cubic TiBaO3 (#221), +1% equibiaxial strain in (001) by PBEsol+U → cell volume per atom 13.0 Å³/atom [measured: unstrained TiBaO3 (Pm-3m): volume 13.61 Å³/atom (diffraction)]
ordered Hg0.5Zn0.5Se (#156), +1% equibiaxial strain in (0001) by r²SCAN → cell volume per atom 26.4 Å³/atom
AuYO2 (#194), +3% equibiaxial strain in (0001) by MACE-MPA-0 (machine-learned potential) → cell volume per atom 17.7 Å³/atom
Re4Ni8Ga3Ge (R-3m) by GGA-PBE → cell volume per atom 12.8 Å³/atom
wurtzite CdTe (P63mc) by GGA-PBEsol → cell volume per atom 34.4 Å³/atom [measured: CdTe (F-43m): volume 34.01 Å³/atom (diffraction)]
InNaClI (#123) by PET-MAD-S 1.6 (machine-learned potential) → cell volume per atom 34.4 Å³/atom
Zn2HgCd3Se6 (#156), -0.75% equibiaxial strain in (0001) by Stillinger-Weber (force field) → cell volume per atom 25.7 Å³/atom
Ge5SiN8 (R-3m), -1.2% uniaxial strain along [1-100] by r²SCAN → cell volume per atom 9.6 Å³/atom
Al3B5N8 (Pm) by PBE+D3(BJ) → cell volume per atom 10.1 Å³/atom
Co4MnW3P4 (#6) by MACE-MPA-0 (machine-learned potential) → cell volume per atom 11.8 Å³/atom
ordered Hf0.5Zr0.5N (#12) by PET-OMAD-S (machine-learned potential) → cell volume per atom 12.0 Å³/atom
delafossite InCuO2 (#166) by GGA-PBE → cell volume per atom 14.3 Å³/atom [measured: volume 13.60 Å³/atom (diffraction)]
alpha-Si3N4, +1.6% [0001] uniaxial strain by PET-OMAD-S+D3(BJ) (machine-learned potential) → cell volume per atom 10.5 Å³/atom [measured: unstrained Si3N4 (P31c): volume 10.49 Å³/atom (diffraction)]
TaLaO4 (#115) by revTPSS → cell volume per atom 12.6 Å³/atom [measured: TaLaO4 (Cmc21): volume 13.61 Å³/atom (diffraction)]
WTaO4 (#187), +1.5% equibiaxial strain in (0001) by rVV10 → cell volume per atom 12.4 Å³/atom
rock-salt ZrN (#225) by PW91 → cell volume per atom 12.2 Å³/atom [measured: volume 11.99 Å³/atom (diffraction)]
cubic WNaO3 by GGA-PBE → cell volume per atom 12.0 Å³/atom [measured: volume 11.50 Å³/atom (diffraction)]
ordered Cd0.5Hg0.5Se (#31) by GGA-PBE → cell volume per atom 30.4 Å³/atom
ordered Ta0.5Nb0.5N (#44) by PET-MAD-S 1.6 (machine-learned potential) → cell volume per atom 10.8 Å³/atom
CuZr (Cm), +1.6% uniaxial strain along [100] by EAM (force field) (remark: doubtful: it relaxed to a cell whose proportions differ from the given one's by over 8%) → cell volume per atom 18.3 Å³/atom
Hf3N2O3 (Cmcm), +2.25% uniaxial strain along [001] by MACE-MPA-0 (machine-learned potential) → cell volume per atom 14.3 Å³/atom
BiLiTeO6 (#74) by PET-OMat-S+D3(BJ) (machine-learned potential) → cell volume per atom 15.8 Å³/atom
SnCdTi4C2 (#187) by PET-OMAD-S (machine-learned potential) → cell volume per atom 14.5 Å³/atom
Ge7S3Se4 (#160), R3m configuration, 14% heteroatomic pairs by GGA-PBEsol → cell volume per atom 20.8 Å³/atom
Ta2CSi (#59), at 3 GPa by DFT-LDA → cell volume per atom 13.5 Å³/atom
ordered Ba0.5Ca0.5TiO3 (#99), -1.5% equibiaxial strain in (001) by GGA-PBE → cell volume per atom 13.3 Å³/atom
In2Ag (#191) by GGA-PBE → cell volume per atom 23.9 Å³/atom [measured: In2Ag (I4/mcm): volume 22.17 Å³/atom (diffraction)]
MnFePtNi (Pmmm), -1.5% biaxial strain in the (010) plane by GGA-PBEsol (remark: not the ground state) → cell volume per atom 11.9 Å³/atom
VSnGe2 (#115) by GGA-PBEsol → cell volume per atom 25.3 Å³/atom
CuAl2 (I4/mmm), +2.4% biaxial strain in the (001) plane by EAM (force field) → cell volume per atom 13.6 Å³/atom [measured: unstrained CuAl2 (I4/mcm): volume 14.96 Å³/atom (diffraction)]
InS (#12), -1% equibiaxial strain in (001) by PBE+D3(BJ) → cell volume per atom 23.1 Å³/atom [measured: unstrained InS (Pnnm): volume 23.29 Å³/atom (diffraction)]
ordered K0.5Na0.5Ta0.5Nb0.5O3 (#47) by GGA-PBEsol → cell volume per atom 12.5 Å³/atom